r2SCAN run on Fe2Ge [Pbcm] finished: atomic volume = 12.2 Å^3/atom
r2SCAN run on MgS [P3m1] finished: atomic volume = 21.8 Å^3/atom; vs lab value: MgS (Fm-3m): volume 17.61 Å³/atom (diffraction)
HSE06+D3 run on CdNH3I [R-3m, rhombohedral] finished: atomic volume = 16.4 Å^3/atom
r2SCAN+rVV10 run on SnBiTe2 [R-3m, rhombohedral] finished: atomic volume = 32.0 Å^3/atom
r2SCAN+rVV10 run on BiCsO2 [C2/c, monoclinic] finished: atomic volume = 23.4 Å^3/atom
r2SCAN+rVV10 run on ZrTh2N3Br3 [Pmmn, orthorhombic] finished: atomic volume = 22.1 Å^3/atom
r2SCAN run on Hf5Ti2C [P-3m1] finished: atomic volume = 18.9 Å^3/atom
PBE run on Zn2Ir3Ba [P6/mmm, hexagonal] finished: atomic volume = 18.5 Å^3/atom
PBEsol run on Cd2KAs2 [I4/mmm, tetragonal] finished: atomic volume = 24.6 Å^3/atom
r2SCAN run on NbAgO3 [C2/m, monoclinic] finished: atomic volume = 14.9 Å^3/atom; vs lab value: NbAgO3 (Pbcm): volume 12.15 Å³/atom (292 K, diffraction)
HSE06 run on CdRbP [P6_3/mmc, hexagonal] finished: atomic volume = 30.4 Å^3/atom
r2SCAN run on CuAuSn2 [P-3m1] finished: atomic volume = 20.7 Å^3/atom
r2SCAN run on Ti4InB2C2 [R3m] finished: atomic volume = 11.7 Å^3/atom
r2SCAN run on thenardite-type Cd2SiO4 finished: atomic volume = 12.5 Å^3/atom
r2SCAN+rVV10 run on Sn2Pb2Cs2O7 [P-3m1, trigonal] finished: atomic volume = 22.2 Å^3/atom
r2SCAN+rVV10 run on SnRbSb [P6_3mc, hexagonal] finished: atomic volume = 38.2 Å^3/atom
r2SCAN run on BiHo3O3 [C2/m, monoclinic] finished: atomic volume = 18.4 Å^3/atom
r2SCAN run on Ba2AcN2I [Pc] finished: atomic volume = 27.9 Å^3/atom
r2SCAN run on MgNiSn [F-43m] finished: atomic volume = 18.6 Å^3/atom
r2SCAN+rVV10 run on BiTlF4 [Immm, orthorhombic] finished: atomic volume = 15.8 Å^3/atom
r2SCAN+rVV10 run on BaPt2Bi2 [P21/m] finished: atomic volume = 26.0 Å^3/atom
r2SCAN+rVV10 run on Rb2BiInBr6 [P-1] finished: atomic volume = 38.1 Å^3/atom
PBEsol run on Cu2BaP2 [I4/mmm, tetragonal] finished: atomic volume = 18.4 Å^3/atom
PBE run on YVGe3 [P63/mmc] finished: atomic volume = 18.5 Å^3/atom
vdW-DF-cx run on TmOI [P4/nmm, tetragonal] finished: atomic volume = 22.4 Å^3/atom; vs lab value: volume 23.22 Å³/atom (diffraction)
HSE06 run on Bi2TeO6 [Cmce, orthorhombic] finished: atomic volume = 13.4 Å^3/atom
r2SCAN run on RhMoSi [Pnma, orthorhombic] finished: atomic volume = 13.9 Å^3/atom
r2SCAN run on CuAuSe4 [P21/m] finished: atomic volume = 22.6 Å^3/atom; vs lab value: volume 21.67 Å³/atom (diffraction)
r2SCAN run on Cs2PbSe2 [Pm] finished: atomic volume = 43.7 Å^3/atom
r2SCAN run on Ga5CuMg [P4/mmm, tetragonal] finished: atomic volume = 17.0 Å^3/atom
r2SCAN+rVV10 run on AlLi2Cl5 [P2_1, monoclinic] finished: atomic volume = 22.8 Å^3/atom
r2SCAN run on NbTiC2 [P6_3/mmc, hexagonal] finished: atomic volume = 10.7 Å^3/atom